First-principles data

According to HSE, orthorhombic BaRu₂Ga₅ intermetallic (Immm) has a calculated energy band gap of 0.00 eV.
According to GGA-PBEsol, HfV2Ta6C6 (Immm) (-3.6% biaxial strain in the (010) plane) has an atomic volume of 11.8 Å3/atom.
According to LDA (VWN), monoclinic Fe₄ZnGa intermetallic (C2/m) (ferromagnetic alignment) has a DOS within ~0.4 eV of E_F of 0.579 states/eV per atom, a spin polarization near E_F of 0.96 % and a largest local spin magnetic moment μ_spin of 2.187 μB.
According to GGA-PBEsol, LiNbO3 (P4mm) has an atomic volume of 12.4 Å3/atom. In experiments on LiNbO3 (R3c), the volume is 10.61 Å³/atom (293 K, diffraction).